First-principles data

Task: estimate the DFT (PBEsol) result for GeSi₅ in Cmc2₁.
Answer: transverse speed of sound in a polycrystal 4.120 km/s and elastic Debye temperature 486.5 K

Task: estimate the r2SCAN+rVV10 result for CoNi₃ in R3̄m.
Answer: volume 10.4 Å³/atom

Task: estimate the DFT (r2SCAN) result for Hf2GaC in R-3m (+1.5% uniaxial strain along [11-20]).
Answer: density of states within about 0.2 eV of the Fermi level 0.263 states/eV per atom, mean Fermi velocity 6.857 10⁵ m/s, energy relative to the unstrained cell 2.931 meV/atom and uniaxial stress, positive in tension 3.877 GPa

Task: estimate the DFT (LDA) result for Cu2CdSnTe4 in I-42m (+1.6% uniaxial strain along [001]) (remark: without LO-TO splitting).
Answer: highest zone-center phonon frequency 186 cm-1
In the lab, unstrained Cu2CdSnTe4 (I-42m) shows a highest zone-centre phonon of 196 cm⁻¹ (powder, Raman).

Q: What does r2SCAN+D3(BJ) give for VS2 in P63/mmc (on the lattice of NbS2)?
A: The mean distance to the nearest neighbour is 2.396 Å and the mean distance from the V site to its 6 nearest neighbours is 2.396 Å.

Task: estimate the GW (G0W0@r2SCAN) result for FeC2N2S2 in P-1.
Answer: theoretical band gap 1.19 eV
As measured, FeC2N2S2 (C2/m) has a band gap of 3.2 eV (powder, diffuse reflectance).

Task: estimate the DFT (r2SCAN) result for paratellurite (O₂Te) (-3% biaxial strain parallel to (110)).
Answer: static dielectric constant 23.6
Measurements on unstrained O2Te (P41212) find a static permittivity of 23.4 (single crystal, 298 K).

Q: What does r2SCAN+SOC give for IrRh₃ in Cmmm?
A: The volume is 13.8 Å³/atom.

Task: estimate the DFT (LDA) result for Ag2GaAlSe4 in I-4.
Answer: volume 24.1 Å³/atom

Task: estimate the hybrid DFT (HSE06) result for CoO₃Sr₂ in Immm.
Answer: largest spin moment on one atom 0.950 μB

Task: estimate the N12 result for PRhF6 in R-3.
Answer: mean electron effective mass 5.33 m_e

Task: estimate the DFT (PBEsol) result for GeV3C3Sn in Amm2.
Answer: density 5.466 g/cm³, mean distance to the nearest neighbour 2.030 Å, lattice constant a 3.284 Å, lattice constant b 6.998 Å, lattice constant c 10.05 Å and mean distance from the V site to its first shell of neighbours 1.934 Å

Task: estimate the DFT (PBEsol) result for Al₃CuP₂Se₂ in P4̄m2 (remark: doubtful).
Answer: mean electronic relative permittivity 8.300, mean lattice thermal conductivity at 300 K 9.993 W/(m K), lattice thermal conductivity across the c axis at 300 K 12.18 W/(m K), lattice thermal conductivity along the c axis at 300 K 5.621 W/(m K), mean lattice thermal conductivity at 300 K with a single isotope of each element 10.16 W/(m K) and long-wavelength refractive index (mean over directions) 2.881

Q: What does DFT (r2SCAN) give for anhydrite II (CaO₄S) (-0.8% [100] uniaxial strain)?
A: The lattice constant a is 6.950 Å, the lattice constant b is 6.216 Å, the lattice constant c is 7.013 Å, the density is 2.985 g/cm³, the mean distance to the nearest neighbour is 1.624 Å and the shortest distance from S to its first shell of neighbours is 1.479 Å.
When CaO4S (Cmcm) is measured, a = 6.998, b = 6.245, c = 7.006 Å (diffraction, on the paper's own axes). When unstrained CaO4S (Cmcm) is measured, the density is 2.96 g/cm³ (anhydrous).

Task: estimate the HSE12s result for CaPd₂Zn₂ in I4/mmm.
Answer: lowest optical phonon at the zone centre (negative if imaginary) 78.13 cm⁻¹

Task: estimate the SevenNet-l3i5+D3(BJ) (machine-learned potential) result for Br₄Ca₂CdI₂ in C2/m.
Answer: formation energy -1.77 eV/atom